Computed values

NiCu2Al [P2/m] by PBE -> average volume per atom 12 Å³ per atom
InGaSeTe [R3m], under biaxial strain of +1.5% in the (0001) plane by PBE+D3(BJ) -> average volume per atom 30 Å³ per atom
cadmium metaphosphate (CdP2O6) [C2/m] by PBEsol -> average volume per atom 10 Å³ per atom [measured: CdP2O6 (C2/c): volume 13.41 Å³/atom (296 K, diffraction)]
MnBi [P63/mmc], at 6 GPa by LDA -> average volume per atom 19 Å³ per atom [measured: MnBi (P63/mmc) at ambient pressure: volume 24.50 Å³/atom (diffraction)]
ZrSSe [P3m1] by PBE+D3(BJ) -> average volume per atom 23 Å³ per atom
Sn3Ge3P8 [R-3m] by PBE -> average volume per atom 22 Å³ per atom
Mo3WSe8 [Imm2] by GFN1-xTB (tight binding) -> average volume per atom 20 Å³ per atom
AuCuSn2 [P-3m1], under biaxial strain of -0.8% in the (0001) plane by PBE -> average volume per atom 21 Å³ per atom
indium metaphosphate (InP3O9) [Cc], under biaxial strain of -0.8% in the (001) plane by SevenNet-0 (machine-learned potential) -> average volume per atom 14 Å³ per atom [measured: unstrained InP3O9 (Cc): volume 13.12 Å³/atom (diffraction)]
Zn5SSe2Te2 [R3m], [11-20] axis strained uniaxially by +2.4% by PET-MAD-S 1.6 (machine-learned potential) -> average volume per atom 25 Å³ per atom
B1 cadmium(II) sulfide, starting from the Pmmn structure by PBEsol+D3(BJ) -> average volume per atom 19 Å³ per atom [measured: CdS (F-43m): volume 24.81 Å³/atom (diffraction)]
K2PbSnO3 [C2] by PBEsol -> average volume per atom 21 Å³ per atom
AlGa2N3 [Cmc2_1], [010] axis strained uniaxially by +3.6% by WC -> average volume per atom 11 Å³ per atom
alpha-lithium metaborate, under biaxial strain of -1.5% in the (001) plane by PBEsol -> average volume per atom 9 Å³ per atom [measured: unstrained LiBO2 (P21/c): volume 9.26 Å³/atom (diffraction)]
Sr3FeIrO6 [R-3c] by CHGNet 0.3.0 (machine-learned potential) -> average volume per atom 14 Å³ per atom
Mn3S4 [Fd-3m] by PET-OMat-S (machine-learned potential) (remark: not the ground state) -> average volume per atom 19 Å³ per atom
Zn5HgSe5Te [P3m1] by Stillinger-Weber (force field) -> average volume per atom 25 Å³ per atom
Ti4Se5Te3 [Pm] by r2SCAN+D3(BJ) -> average volume per atom 24 Å³ per atom
LaCu2Sn2 [P4/nmm] by PET-MAD-S 1.6 (machine-learned potential) -> average volume per atom 21 Å³ per atom [measured: volume 20.94 Å³/atom (diffraction)]
As4S4TeSe [Imm2], [100] axis strained uniaxially by -1.5% by r2SCAN+D3(BJ) -> average volume per atom 28 Å³ per atom
beta-cristobalite SiO2 [I-42d] by PET-OMAD-S (machine-learned potential) -> average volume per atom 15 Å³ per atom [measured: SiO2 (P3221): volume 12.56 Å³/atom (298 K, diffraction)]
Hf3Zr3C2N2 [Pm], under biaxial strain of +0.8% in the (010) plane by PET-OMAD-S (machine-learned potential) -> average volume per atom 15 Å³ per atom
Cd2GeSiO6 [R3], +0.8% uniaxial strain along [0001] by PET-OMat-S (machine-learned potential) -> average volume per atom 11 Å³ per atom
In2GaSb2As [Imm2] by PBE+D3(BJ) -> average volume per atom 31 Å³ per atom
Zr2CN [P3m1] by PBEsol -> average volume per atom 12 Å³ per atom
In2GaAs2Sb [P3m1] by PET-MAD-S 1.6 (machine-learned potential) -> average volume per atom 29 Å³ per atom
gold (Au) [Fm-3m] by RPBE -> average volume per atom 18 Å³ per atom [measured: volume 16.96 Å³/atom (diffraction)]
GeHf5N8 [I-4] by PW91 -> average volume per atom 13 Å³ per atom
hcp hafnium by AM05 -> average volume per atom 22 Å³ per atom [measured: volume 22.38 Å³/atom (diffraction)]
InAl2N3 [P3m1], +1% uniaxial strain along [11-20] by PET-OMat-S (machine-learned potential) -> average volume per atom 12 Å³ per atom
W2Se3Te [Imm2], under biaxial strain of -1.2% in the (010) plane by PBE+D3(BJ) -> average volume per atom 21 Å³ per atom
lithium hexafluoroaurate (LiAuF6) [R-3] by r2SCAN -> average volume per atom 12 Å³ per atom